Mg3CdZn2S6 (space group P3m1) | DFT (PBEsol) | electron effective mass 0.19 m₀
monoclinic In3Cu5O4 (space group Cm, no. 8), (010) in-plane biaxial strain of -3% | DFT (PBEsol) | volume per atom 15.3 Å3/atom
β-In2Se3 | PBE+D3(BJ) | volume per atom 25.0 Å3/atom [experiment: volume = 27.85 Å³/atom (diffraction)]
monoclinic Sc2Ge2O7 (space group C2/c, no. 15), at the lattice parameters of Ga2Ge2O7 | DFT (PBE) (remark: doubtful) | reciprocal of the direction-averaged inverse hole effective mass 2.696 m₀
tetragonal TiCoAgAl (space group P4mm, no. 99), (001) in-plane biaxial strain of -3.6% | DFT (PBEsol) | strain perpendicular to the (001) plane 5.562 %
orthorhombic ordered Hf0.5Zr0.5O2 (space group Cmmm, no. 65) | MACE-MPA-0 (machine-learned potential) | energy relative to the Pc phase 34.01 meV atom⁻¹
cubic CsPbBr3 (space group Pm-3m), +5.4% shear strain between [110] and [001] | DFT (PBEsol) (remark: without LO-TO splitting) | highest optical phonon frequency at Γ 104 cm^-1
rhombohedral CuCdSe2 (space group R3m, no. 160) | PET-OMat-S (machine-learned potential) | incompressibility 52 GPa
C15b Laves phase MgCu4Sn | DFT-LDA | electronic DOS in a window of about ±0.2 eV centered on the Fermi energy 0.150 states/eV per atom
TaRu (space group R-3m) | r2SCAN meta-GGA | ρ 14.43 g/cm³ | avg. NN distance r_NN 2.706 angstrom | a-axis length 3.004 angstrom | c lattice constant 12.46 angstrom | smallest separation between any ruthenium atom and another atom 2.706 angstrom [experiment: TaRu (L1_0, P4/mmm): density = 14.83 g/cm³]
tetragonal ordered Zr0.5Ti0.5N (space group P4/mmm, no. 123), under uniaxial strain of -1.5% in the [001] direction | DFT (PBE) | average strain perpendicular to the loading direction 0.289 %
orthorhombic Zr2Sn3O10 (space group Cmmm, no. 65) | rigid-ion Morse (force field) | incompressibility 231 GPa